Computed values

With DFT (PBEsol), we obtain for NaNbO3 (R3c) a lowest optical phonon at the zone centre (negative if imaginary) of 84.60 cm⁻¹. Calculations on CrSb2 (Fdd2) (-1.5% biaxial strain in the (010) plane) with DFT (PBE) yield a longest distance from Sb to its first shell of neighbours of 2.892 Å and a strain normal to the (010) plane of 0.782 %. With PBE+U, we obtain for CdCoVO4 (Pmmn) a formation energy of -1.78 eV/atom. With MACE-MPA-0+D3(BJ) (machine-learned potential), we obtain for 1T-tin diselenide (P-3m1) (biaxially strained by -0.5% in the (0001) plane) a volume of 25.6 Å³/atom. As measured, unstrained SnSe2 (P-3m1) has a volume of 25.73 Å³/atom (diffraction). Calculations on ordered Ta0.5Nb0.5MoIr2Si2 (Pm) with DFT (PBEsol) yield a magnetic moment of 0.07 μB/atom. With DFT-LDA, we obtain for PbSnSeTe (P4/mmm) (ε_[100] = -1.5%, uniaxial) a calculated band gap of 0.00 eV. With MACE-MPA-0 (machine-learned potential), we obtain for ordered Cd0.5Zn0.5Se (P-4m2) a formation energy of -0.67 eV/atom. Calculations on HfZr5N6 (Pmmm) (shear strain of +3.6% between the [010] and [100] directions) with DFT (PBEsol) yield a density of states within about 0.4 eV of the Fermi level of 0.312 states/eV per atom, an energy relative to the unstrained cell of 6.238 meV/atom and a shear stress of 4.564 GPa. Calculations on Cd3InScO6 (R3m) with SevenNet-l3i5 (machine-learned potential) yield a volume of 15.2 Å³/atom. Calculations on ordered CoNiGe0.5Si1.5 (Pm) (cell parameters taken from Pt2Ni2GeSi3) with DFT (PBE) yield a mean distance to the nearest neighbour of 2.371 Å and a mean distance from the Co site to its 10 nearest neighbours of 2.606 Å. Calculations on NaPt3Al (P6/mmm) (ε_[0001] = -1%, uniaxial) with DFT (PBE) (remark: doubtful) yield a density of states within about 0.2 eV of the Fermi level of 0.330 states/eV per atom. Calculations on CeRu2Si2 (I4/mmm) (-1.5% biaxial strain in the (001) plane, other dimensions held) with DFT (PBEsol) yield a lowest optical phonon at the zone centre (negative if imaginary) of 124.7 cm⁻¹. Calculations on copper (Fm-3m) with DFT (PBEsol) yield a volume of 11.4 Å³/atom. Experiment gives it a volume of 11.81 Å³/atom (diffraction). With r2SCAN meta-GGA, we obtain for mercurous nitrate (R3m) a calculated band gap of 0.00 eV. Calculations on Ba3Ti2ZrO9 (Cmmm) with r²SCAN+rVV10 (remark: doubtful) yield a hole mass (harmonic mean over directions) of 1.399 m_e. Calculations on W2Co3Ag (R-3m) with DFT (PBE) yield a calculated band gap of 0.00 eV. With PET-OMat-S (machine-learned potential), we obtain for a 2D form of germanium selenide (in-plane strain: -2%, biaxial) (remark: doubtful: it relaxed to a cell whose proportions differ from the given one's by over 8%) an energy relative to the unstrained cell of 5.723 meV/atom and a mean in-plane stress, positive in tension of -1.143 N/m. Calculations on CaCoO2 (P4/mmm) with vdW-DF-cx yield a formation energy of -2.18 eV/atom. With DFT (PBEsol), we obtain for D022 titanium trialuminide (biaxially strained by -1.5% in the (001) plane) a lattice constant a of 3.763 Å, a lattice constant c of 8.607 Å, a density of 3.509 g/cm³, a mean distance to the nearest neighbour of 2.661 Å, a shortest distance from Al to its first shell of neighbours of 2.661 Å and a longest distance from Al to its first shell of neighbours of 2.858 Å. Experimentally, unstrained TiAl3 (D0_22, I4/mmm) has a = 3.846, c = 8.594 Å. Experimentally, unstrained TiAl3 (I4/mmm) has a density of 3.4 g/cm³. With DFT (PBE), we obtain for YLuO3 (P3m1) (50% unlike-species pairs, P3m1 ordering) an energy relative to the P3m1 order with 33% unlike pairs of -1.177 meV/atom. Calculations on HgCdSb (F-43m) with PET-OMat-S (machine-learned potential) (remark: without LO-TO splitting) yield a highest zone-center phonon of 90 cm-1. With PBE+D3(BJ), we obtain for ordered PtSe1.5Te0.5 (P-3m1) a volume of 20.8 Å³/atom. With DFT (PBEsol), we obtain for D022 niobium trialuminide (I4/mmm) a lattice constant a of 3.823 Å, a lattice constant c of 8.567 Å, a density of 4.611 g/cm³, a mean distance to the nearest neighbour of 2.703 Å, a shortest distance from Nb to its first shell of neighbours of 2.703 Å and a longest distance from Nb to its first shell of neighbours of 2.871 Å. Experimentally, it has a = 3.844, c = 8.605 Å (D022). Experimentally, NbAl3 (tetragonal, I4/mmm) has a density of 4.46 g/cm³ (theoretical density). With PET-MAD-S 1.6 (machine-learned potential), we obtain for ordered Ga0.5Al1.5O3 (Cm) a volume of 9.7 Å³/atom.